Simulation summary

Ba3Au2Zn2P4 [P-3m1], -3% biaxial strain in the (0001) plane by MACE-MPA-0 (machine-learned potential) => average volume per atom 23.8 Å³ per atom
Mo5Cr [C2/m], -0.5% uniaxial strain along [010] by r²SCAN => average volume per atom 15.0 Å³ per atom
Hf3PtS2Se6 [P2/m], -0.5% uniaxial strain along [010] by PET-OMat-S+D3(BJ) (machine-learned potential) => average volume per atom 22.7 Å³ per atom
W3Si2 [P4/mbm] by PET-OMat-S (machine-learned potential) => average volume per atom 14.6 Å³ per atom
In2Al2STe3 [P3m1], +2% biaxial strain in the (0001) plane by HSE06+D3 => average volume per atom 32.5 Å³ per atom
CaNiO2 [P4/mmm], at 4 GPa by r²SCAN => average volume per atom 11.0 Å³ per atom
TiCo3Pd5 [Imm2] by SevenNet-l3i5 (machine-learned potential) => average volume per atom 14.0 Å³ per atom
hexagonal WC [P-6m2] by MS1 => average volume per atom 10.4 Å³ per atom; vs experiment: volume 10.38 Å³/atom (diffraction)
RhAgCuAl5 [P3m1] by r²SCAN => average volume per atom 15.4 Å³ per atom
Pt2CoRu5Al8 [I4/mmm], +1% biaxial strain in the (100) plane by PBEsol => average volume per atom 13.4 Å³ per atom
molybdenum disulfide (MoS2) [P-6m2], at 2 GPa by rev-vdW-DF2 => average volume per atom 17.7 Å³ per atom; vs experiment: MoS2 (R3m) at ambient pressure: volume 17.73 Å³/atom (diffraction)
WPt5 [P4/mmm], at 8 GPa by PBEsol => average volume per atom 14.7 Å³ per atom
TlTiSe2 [C2/c] by r²SCAN => average volume per atom 30.1 Å³ per atom
PuPt3 [Pm-3m] by r2SCAN-L (remark: doubtful: the cell isn't fully relaxed) => average volume per atom 18.1 Å³ per atom; vs experiment: volume 17.29 Å³/atom (diffraction)
Zn6STe5 [P3m1] by Stillinger-Weber (force field) => average volume per atom 26.8 Å³ per atom
Ga4N3P [R3m], at 6 GPa by PBEsol => average volume per atom 12.8 Å³ per atom
UNiCu4 [F-43m] by r²SCAN => average volume per atom 13.5 Å³ per atom
C18H16Cl2N4Pd [P-1], at 1.5 GPa by HSE06+D3 => average volume per atom 9.7 Å³ per atom; vs experiment: C18H16Cl2N4Pd (P-1) at ambient pressure: volume 10.83 Å³/atom (293 K, diffraction)
tantalum arsenide (TaAs) [I4_1md], +2% uniaxial strain along [100] by r²SCAN => average volume per atom 17.5 Å³ per atom
CdTaNO2 [P4mm] by HISS+SOC => average volume per atom 13.0 Å³ per atom
corundum-type titanium(III) oxide, +3% uniaxial strain along [1-100] by PET-OMat-S (machine-learned potential) => average volume per atom 10.7 Å³ per atom; vs experiment: unstrained Ti2O3 (R-3c): volume 10.53 Å³/atom (diffraction)
N-niobium pentoxide by PET-OMat-S (machine-learned potential) => average volume per atom 14.8 Å³ per atom; vs experiment: Nb2O5 (C2/c): volume 11.91 Å³/atom (diffraction)
MgZn2Hg2Te5 [Cm] by r²SCAN => average volume per atom 32.2 Å³ per atom
Rh7Ag [Fm-3m], +1.2% biaxial strain in the (001) plane by GFN1-xTB (tight binding) => average volume per atom 14.9 Å³ per atom